An ultrathin sheet of InSb5Se4Te5 in #8 (number of layers: 1) was studied in r2SCAN+D3(BJ) (remark: doubtful), where its electron affinity χ equals 4.3 eV. Within HSE03, an ultrathin sheet of HfZr2Se2Te4 in #8 (number of layers: 1) is found to have an electron affinity χ of 4.8 eV. Within HSE, InMnGaF6 (11-20) in #149 (slab thickness = 10.9 Å) is found to have an electron affinity χ of 2.4 eV. Experiment gives Zn0.8Mg0.2O (P63mc) an electron affinity of 3.7 eV (film, UPS and UV-vis Tauc gap). Within TASK, MgZn4O5 (010) in #71 (slab thickness = 8.5 Å) is found to have an electron affinity χ of 2.0 eV. PbSnSe2 (100) in #129 (slab thickness = 8.5 Å) was studied in HSE03, where its electron affinity χ equals 3.6 eV. Within HSE06+D3(BJ), an ultrathin sheet of InSbTe3 in #62 (number of layers: 1) is found to have an electron affinity χ of 4.0 eV. The (11-20) surface of CaAuP in P63/mmc (6.3 Å film) was studied in HSE, where its electron affinity χ equals 3.9 eV. The (100) surface of GdOCl in P4/nmm (5.8 Å film) was studied in PBEsol+SOC, where its electron affinity χ equals 3.2 eV. Rb2HgO2 (110) in #139 (slab thickness = 11.6 Å) was studied in r²SCAN, where its electron affinity χ equals 1.4 eV. Within HSE, the (100) surface of Ga5As4Sb in I-4 (9.1 Å film) is found to have an electron affinity χ of 3.5 eV. Within r²SCAN, Pb4S3Se (001) in #11 (slab thickness = 11.9 Å) is found to have an electron affinity χ of 3.0 eV. The (010) surface of MgCd2S3 in Cmc21 (10.6 Å film) was studied in WC, where its electron affinity χ equals 3.9 eV. calcium stannate (10-11) in #148 (slab thickness = 4.5 Å) was studied in GGA-PBEsol, where its electron affinity χ equals 2.3 eV. Within GGA-PBEsol, MgPbF6 (11-20) in #148 (slab thickness = 10.6 Å) is found to have an electron affinity χ of 6.7 eV. CsPdBr3 (010) in #12 (slab thickness = 5.4 Å) was studied in r²SCAN, where its electron affinity χ equals 4.7 eV. SrSb2 (110) in #11 (slab thickness = 6.4 Å) was studied in r2SCAN+SOC, where its electron affinity χ equals 4.0 eV. Within HSE, a selenium-for-chlorine substitution in a sheet of CoO8Cl2 (substituted fraction x = 1/6) (remark: doubtful) is found to have an electron affinity χ of 7.7 eV. RuAsSe (100) in #14 (slab thickness = 11.2 Å) was studied in revTPSS, where its electron affinity χ equals 4.7 eV. Within HSE, RbTlS (110) in #12 (slab thickness = 16.8 Å) is found to have an electron affinity χ of 2.0 eV. Within r2SCAN+rVV10, a sheet of Ge4SSe3 in P21/m (1 layer) (remark: doubtful: it relaxed to a cell whose proportions differ from the given one's by over 8%) is found to have an electron affinity χ of 3.4 eV. Fr2TeS2 (110) in #36 (slab thickness = 6.4 Å) was studied in GGA-PBEsol, where its electron affinity χ equals 1.8 eV. Within GGA-PBEsol, Ga2AlNAs2 (010) in #8 (slab thickness = 7.5 Å) is found to have an electron affinity χ of 3.9 eV. Within SCAN, lithium oxide (001) in #136 (slab thickness = 9.2 Å) is found to have an electron affinity χ of 1.5 eV. The (001) surface of AlSiP3 in Pnma (12.1 Å film) was studied in HSE03, where its electron affinity χ equals 4.5 eV. Within vdW-DF2, the (100) surface of W2RuSe4 in P-1 (13.1 Å film) is found to have an electron affinity χ of 4.6 eV. BaTeS3 (001) in #62 (slab thickness = 11.0 Å) was studied in HSE, where its electron affinity χ equals 2.5 eV. The (001) surface of Rb2PdH2 in I4/mmm (19.0 Å film) was studied in GGA-PBEsol, where its electron affinity χ equals 0.9 eV. Within GGA-PBEsol, CsRbHOCl (010) in #8 (slab thickness = 6.5 Å) is found to have an electron affinity χ of 1.8 eV. Within vdW-DF3-opt2, an ultrathin sheet of nickel disulfide in #14 (number of layers: 1) is found to have an electron affinity χ of 4.6 eV. double perovskite LiLa2SbO6 (010) (slab thickness = 11.5 Å) was studied in vdW-DF-cx, where its electron affinity χ equals 3.0 eV. Within r2SCAN+rVV10, S substituting for I (next to 2 Ca and 1 Sr) in a sheet of Sr2CaI6 (1 in 18) is found to have an electron affinity χ of 5.4 eV. Within r²SCAN, the (001) surface of wolframite-type GaTaO4 in P2/c (5.0 Å film) is found to have an electron affinity χ of 3.9 eV.